Sr₂CeS₄ (Pbam) by r2SCAN+rVV10 → formation energy from the elements -2.29 eV per atom
MoNS (R3̄m) by r2SCAN+rVV10 → theoretical band-gap energy 1.68 eV
AlBO₃ (P6₃22) by r2SCAN → cell volume per atom 8.1 Å3/atom [measured: AlBO3 (R-3c): volume 7.91 Å³/atom (diffraction)]
TlInS2 (C2/c) by r2SCAN+rVV10 → theoretical band-gap energy 1.78 eV [measured: band gap 2.2 eV (indirect)]
Hf₂ON₂ (P3̄c1) by HSE06 → cell volume per atom 12.6 Å3/atom
Nd2Zn6Sn3 (P-62m) by r2SCAN (remark: 4f levels left out) → theoretical band-gap energy 0.00 eV
Ba₂AuBi (Fm3̄m), carriers: holes by a thermal average over PBEsol's bands (fitted to HSE06's, with spin-orbit coupling) → valence-band conductivity effective mass based on HSE06 bands 0.200 m_e
CrTiSbO₆ (P2/c) by PBEsol+U → static dielectric constant ε0 26.1
L12 CoNi₃ by r2SCAN → cell volume per atom 10.7 Å3/atom
TaW₂ (P3̄c1) by r2SCAN, intrinsic part, bands filled at 300 K → spin-Hall conductivity (SHC) at the r²SCAN level -1111 ħ/e S/cm, collinear spin Hall conductivity from r2SCAN with spins parallel to the spin current 234 ħ/e S/cm
wurtzite BAs (P63mc), temperature: 300 by Boltzmann equation in r2SCAN+rVV10 → r²SCAN+rVV10 κl,avg at room temperature 1065.30 W m⁻¹ K⁻¹, worst-direction phonon thermal conductivity kph at room temperature (Boltzmann transport, r2SCAN) 873.74 W m⁻¹ K⁻¹, κL anisotropy (max/min) at room temperature from the r²SCAN phonon BTE 1.33, r2SCAN Boltzmann-equation mean phonon linewidth relative to frequency at room temperature 0.03 %, ratio of coherence conductivity κc to total lattice thermal conductivity κL at room temperature (BTE with the r2SCAN functional) 0.00 % [measured: BAs (F-43m): thermal conductivity 1200 W/(m K) (300 K)]
AgSi2P3 (Cmc21), (100) surface by r2SCAN (remark: may be polar) → surface energy σ 0.74 J/m^2